First-principles data

Na2HgGeSSe3 (Cm) by PET-OMat-S (machine-learned potential) => elastic Debye temperature 155.1 K
wurtzite BAs (P6₃mc, #186), at 8 GPa by DFT-HSE06 => theoretical smallest direct gap 3.298 eV; vs measured: BAs (F-43m) at ambient pressure: smallest direct gap = 4.12 eV (298 K, ellipsometry)
Au₂ZnSnSeTe₃ (Cm, #8) by MACE-MPA-0 (machine-learned potential) => formation energy -0.21 eV per atom
Y5Pb2O12 (C2/m) by MACE-MPA-0 (machine-learned potential) => volume 14.8 Å³ per atom
CrFe₄Ni (F4̄3m, #216) by DFT-r2SCAN => density 7.217 g/cm³, mean distance to the nearest neighbour 2.517 Å, lattice constant a 6.749 Å, mean distance from the Ni site to its 16 nearest neighbours 2.830 Å
Cd₃BAsO₃ (P6₃/mmc, #194) by SevenNet-l3i5 (machine-learned potential) => shear modulus (Hill average) 23.90 GPa, Young's modulus (Hill average) 64.17 GPa, elastic constant C11 136.6 GPa, elastic constant C12 75.41 GPa, elastic constant C13 37.27 GPa, elastic constant C33 78.93 GPa
CaMn2P2 (I4/mmm) by PBEsol+SOC => magnetic moment 0.40 μB per atom
La₂B (R3̄m, #166) by DFT-PBEsol (remark: without LO-TO splitting) => highest zone-center phonon 397 cm⁻¹
La₂Sc₃P₄As (Imm2, #44) by SCAN => density of states within about 0.2 eV of the Fermi level 0.082 states/eV per atom
GeSi₅ (Imm2, #44), -2.25% uniaxial strain along [010] by DFT-PBEsol (remark: without LO-TO splitting) => highest zone-center phonon 509 cm⁻¹
FeB-type MnB, +2% biaxial strain in the (100) plane by PET-OMat-S (machine-learned potential) => volume 8.6 Å³ per atom; vs measured: unstrained MnB (Pnma): volume = 8.59 Å³/atom (300 K, diffraction)
W₂Co₃Al (Cmmm, #65), -2.4% biaxial strain in the (001) plane by r2SCAN+SOC => density of states within about 0.2 eV of the Fermi level 0.778 states/eV per atom, energy relative to the unstrained cell 21.92 meV/atom, mean in-plane stress, positive in tension -11.63 GPa